{"compound": "tetragonal V4Mn5Mg7O16", "space_group": "#115", "method": "r2SCAN+U", "bulk modulus [GPa]": 170}
{"compound": "orthorhombic In2NiCo3Sc4", "space_group": "#38", "method": "r2SCAN", "bulk modulus [GPa]": 94}
{"compound": "KMn3CuAs3", "space_group": "P4mm", "method": "r2SCAN", "bulk modulus [GPa]": 36}
{"compound": "Sn2Ge", "space_group": "C2/m", "method": "r2SCAN", "bulk modulus [GPa]": 50}
{"compound": "Sr2CoGaO5", "space_group": "P1", "method": "r2SCAN+U", "bulk modulus [GPa]": 120}
{"compound": "tetragonal MnCo2O4", "space_group": "#91", "method": "r2SCAN+U", "bulk modulus [GPa]": 182}
{"compound": "Mo3Co2BeC", "space_group": "Fd-3m", "method": "r2SCAN", "bulk modulus [GPa]": 257}
{"compound": "rhombohedral V6YS8", "space_group": "#148", "method": "PBEsol", "bulk modulus [GPa]": 102}
{"compound": "hexagonal AlMnHf4B4", "space_group": "#187", "method": "r2SCAN", "bulk modulus [GPa]": 144}
{"compound": "CaLaNi6Cu4", "space_group": "P6/mmm", "method": "PBEsol", "bulk modulus [GPa]": 137}
{"compound": "tetragonal Ca7Li10Rb2B48F12", "space_group": "#123", "method": "r2SCAN+rVV10", "bulk modulus [GPa]": 103}
{"compound": "hexagonal MnAs", "space_group": "#194", "method": "r2SCAN", "bulk modulus [GPa]": 78}
{"compound": "cubic Sn4Pd4CoZr4", "space_group": "#215", "method": "r2SCAN", "bulk modulus [GPa]": 132}
{"compound": "orthorhombic MoF6", "method": "r2SCAN+U+rVV10", "bulk modulus [GPa]": 15}
{"compound": "tetragonal InHg2AgTe4", "space_group": "#121", "method": "r2SCAN+rVV10", "bulk modulus [GPa]": 44}
{"compound": "monoclinic BiBaO3", "space_group": "#12", "method": "r2SCAN", "bulk modulus [GPa]": 119, "observed": "bulk modulus 157 GPa (high-pressure X-ray diffraction)"}
{"compound": "hexagonal Rh3Sc3SiS2", "space_group": "#189", "method": "r2SCAN", "bulk modulus [GPa]": 159}
{"compound": "NaSbO3", "space_group": "Fd-3m", "method": "r2SCAN", "bulk modulus [GPa]": 127}
{"compound": "Co3MnF12", "space_group": "C2/c", "method": "r2SCAN+U", "bulk modulus [GPa]": 34}
{"compound": "Cu4Si3O10", "space_group": "I41/amd", "method": "r2SCAN+U", "bulk modulus [GPa]": 103}
{"compound": "AlB2-type TaB2", "method": "r2SCAN", "bulk modulus [GPa]": 317, "observed": "bulk modulus 336.3 GPa (AlB2-type hexagonal, powder, equation of state from high-pressure X-ray diffraction)"}
{"compound": "monoclinic FeCsP2O7", "space_group": "#14", "method": "r2SCAN+U", "bulk modulus [GPa]": 62}
{"compound": "orthorhombic AuPd3Ni2", "space_group": "#51", "method": "r2SCAN", "bulk modulus [GPa]": 183}
{"compound": "monoclinic V2Ti4ZnMg5N12", "space_group": "#12", "method": "r2SCAN", "bulk modulus [GPa]": 193}